DFT results

DFT-r2SCAN predicts that W2IrCu in Cmmm, no. 65 has a calculated band gap of 0.0 eV.
DFT (LDA) predicts that CaYIr3Rh in R3m, no. 160 has a calculated band gap of 0.0 eV.
PBEsol+SOC predicts that Hf6Ga2C in P4/mmm, no. 123 has a calculated band gap of 0.0 eV.
DFT (LDA) gives Ta2O5 in Pmmn (-0.8% biaxial strain in the (100) plane) (remark: doubtful: the cell's symmetry or starting geometry may have kept it from a lower structure) a calculated band gap of 2.0 eV. When unstrained Ta2O5 (phase not stated) is measured, the band gap is 4.0 eV (approximate).
r2SCANh predicts that H2As2ZrO6 in P-3m1 (on the lattice of H2P2ZrO6) has a calculated band gap of 6.1 eV.
DFT-r2SCAN predicts that Ba in Im-3m (+3% biaxial strain in the (001) plane, other dimensions held) has a calculated band gap of 0.0 eV. In experiments on unstrained Ba (Im-3m), the band gap is 0 eV (a metal, no gap).
DFT-HSE06 gives GaAl2N2P in Cm, no. 8 a calculated band gap of 0.0 eV.
DFT-PBEsol gives La2Pd2Sn in Immm, no. 71 a calculated band gap of 0.0 eV.
optB88-vdW gives MgBeZn2Te4 in R3m, no. 160 a calculated band gap of 1.5 eV.
DFT-r2SCAN gives TiFeCoSi in F-43m (+1.5% biaxial strain in the (001) plane) a calculated band gap of 0.0 eV.
DFT-HSE06 gives Ru2W3C2N3 in P-6m2 (on the lattice of Nb2W3C2N3) a calculated band gap of 0.0 eV.
mTASK predicts that CuBC4N4 in P-43m (-2.4% biaxial strain in the (001) plane, other dimensions held) has a calculated band gap of 4.1 eV.